La2InGe2 (space group P4/mbm), Hg incorporated on the In sublattice, site fraction 1/6 by HISS → DOS within ~0.4 eV of EF 0.359 states/eV per atom
chalcopyrite-type CuPN2, Pt incorporated on the P sublattice, 10% Pt doping by r2SCAN → total spin magnetic moment of the cell 1 Bohr magnetons, largest atomic spin magnetic moment 0.177 Bohr magnetons
CoTi2Si2 (space group P4/mbm), neutral Co-on-Si antisite, 30 atoms per supercell by r²SCAN+rVV10 → DOS within ~0.4 eV of EF 0.556 states/eV per atom
(10-10) Sc3Pt3CuGe2 surface (space group P-62m), 11.4 Å slab by r²SCAN+SOC → DOS within ~0.2 eV of EF 0.609 states/eV per atom
NbMoCN (space group P-6m2) by r2SCAN → DOS within ~0.4 eV of EF 0.353 states/eV per atom
CaInBr3, (010) slab, about 14 Å thick, with silver in place of the outermost indium by HSE06 → IP 6.56 eV
CsK2YbP2O8 (space group P-3m1) by PBEsol → cell parameter a 5.740 Å, unit cell dimension c 7.582 Å [measured: a = 5.62, c = 7.998 Å (293 K, diffraction)]
IrO2 (space group P42/mnm) by EV93 → calculated energy gap 0.00 eV [measured: band gap = 0 eV (rutile, metallic, no gap)]